DFT results

GaInSc3N5 (Imm2); PET-MAD-S 1.6 (machine-learned potential); average volume per atom: 11.3 A^3/atom
CoSnCl6 (R-3); DFT-PBEsol; average volume per atom: 22.0 A^3/atom
rock-salt ZrC (Fm-3m); DFT-r2SCAN; incompressibility: 231 GPa [experimental value: bulk modulus 220 GPa (single crystal, 298 K)]
Cu2Co7Y3 (R-3m); PBEsol+DMFT; highest long-lived on-site d-electron moment in the paramagnetic (PM) phase: 0.602 μ_B; largest instantaneous d-shell moment m_inst: 1.540 μ_B; m*/m_band: 2.062
Pt6MnTa (P4/mmm); rVV10 (remark: without LO-TO splitting); ω_max(Γ): 183 1/cm
PtCo4Mn (P2/m); TM; near-Fermi-level density of states (DOS, window half-width ≈ 0.2 eV): 0.814 states/eV per atom; spin polarization P close to the Fermi level: -49.48 %; largest single-site spin moment (m_max): 3.026 μ_B
L10 FeNi (P4/mmm); SevenNet-l3i5 (machine-learned potential); E_form: -0.10 eV/atom
Mn3Cr (Pm-3m); DFT-r2SCAN; lowest zone-centre optic mode frequency (negative when imaginary): 184.1 1/cm
PtFe3Zr8 (C222), shear strain of +3.6% between the [001] and [010] directions; DFT-HSE06; calculated band gap: 0.00 eV
Ge2In2S5 (P-3m1); r2SCAN+rVV10; E_form: -0.54 eV/atom
InCuAl2O5 (P3m1); r2SCAN+rVV10; calculated density: 5.514 g/cm3; average nearest-neighbor distance ⟨dNN⟩: 2.004 Å; a-axis lattice constant: 2.989 Å; c lattice constant: 12.16 Å; mean bond length between the Al site and its 3 nearest neighbours: 1.834 Å
Sn4Ca2Se3S3 (P2/m); HISS; calculated lowest direct band-gap energy E_dir: 0.924 eV; directional harmonic mean hole mass ⟨1/mh*⟩⁻¹: 0.198 m0
CuNi2Sc3 (P-3m1), biaxial ε∥ = -0.8%, (0001) plane; DFT-r2SCAN; a-axis lattice constant: 4.454 Å; c lattice constant: 11.09 Å; calculated density: 5.505 g/cm3; average nearest-neighbor distance ⟨dNN⟩: 2.724 Å; minimum distance from Cu to its nearest neighbors: 2.729 Å; first-shell Cu bond distance (max.): 2.810 Å
MnNi7 (I4/mmm); DFT-r2SCAN; near-Fermi-level density of states (DOS, window half-width ≈ 0.2 eV): 0.840 states/eV per atom; spin polarization P close to the Fermi level: -69.69 %; largest single-site spin moment (m_max): 3.541 μ_B
W3TaSSe7 (P3m1), -1.5% uniaxial strain parallel to [11-20]; r2SCAN+rVV10; calculated band gap: 0.00 eV
BiCu3Se4 (P-43m), fixed Cu3BiS4 cell; r2SCAN-L; near-Fermi-level density of states (DOS, window half-width ≈ 0.2 eV): 0.436 states/eV per atom
TaPtF6 (Fm-3m); MACE-MPA-0 (machine-learned potential); single-crystal elastic constant C11: 16.48 GPa; single-crystal elastic constant C12: 58.54 GPa; single-crystal elastic constant C44: -0.84 GPa
Ga3PAsSb (P3m1), -2% uniaxial strain along [0001]; DFT-PBEsol; energy relative to the unstrained structure: 3.828 meV/atom; uniaxial tensile stress (negative in compression): -2.475 GPa
Fe4CrV (F-43m); PET-OMat-S (machine-learned potential); incompressibility: 139 GPa
AlN (Fm-3m); rVV10; calculated band gap: 4.19 eV [experimental value: AlN (wurtzite, P63mc): band gap 6.0 eV (300 K)]
Co2Pu (Fd-3m); DFT-PBEsol (remark: doubtful); average volume per atom: 13.8 A^3/atom [experimental value: volume 14.55 Å³/atom (diffraction)]
NbBiO4 (Cmc2_1), +1.5% biaxial strain parallel to (001), zero out-of-plane strain; DFT-HSE06; average nearest-neighbor distance ⟨dNN⟩: 2.003 Å; minimum distance from O to its nearest neighbors: 1.832 Å; first-shell O bond distance (max.): 2.329 Å
Y3RhPd2Ga3 (P-62m); DFT-r2SCAN; average volume per atom: 19.4 A^3/atom
Ba2MnP2O8 (C2/m), +0.8% biaxial strain in the (001) plane; DFT-HSE06; largest single-site spin moment (m_max): 4.363 μ_B; energy relative to the unstrained structure: 0.930 meV/atom; average in-plane stress (σxx + σyy)/2 (tensile > 0): 1.108 GPa
Zn5Pb3S6Te2 (P3m1), fixed Cd3Zn5S6Te2 cell; HISS+SOC; effective mass of electrons: 0.64 m0
FeIr2Zn (P4/mmm); MACE-MPA-0 (machine-learned potential) (remark: not the ground state); shear modulus (VRH average): 83.88 GPa; Young's modulus (Voigt–Reuss–Hill average): 223.2 GPa; single-crystal elastic constant C11: 373.8 GPa; single-crystal elastic constant C12: 76.90 GPa; single-crystal elastic constant C13: 198.9 GPa; single-crystal elastic constant C33: 278.1 GPa
HfTi3N2 (P4mm), +2.25% uniaxial strain along [001], other dimensions held; DFT-r2SCAN; near-Fermi-level density of states (DOS, window half-width ≈ 0.2 eV): 0.460 states/eV per atom; energy relative to the unstrained structure: 5.759 meV/atom; uniaxial tensile stress (negative in compression): 6.042 GPa
SbTlF6 (R-3); AM05; effective mass of electrons: 1.37 m0
PbCuLa (P6_3mc), biaxial ε∥ = +0.75%, (10-10) plane; DFT-HSE06; calculated band gap: 0.00 eV
CTe2 (Pbcn); GW (G₀W₀@r2SCAN); calculated band gap: 2.35 eV
In2GaPBi2 (I-4m2); DFT-r2SCAN; E_form: -0.10 eV/atom
SbGaSe2Te (R3m); rev-vdW-DF2; average volume per atom: 26.0 A^3/atom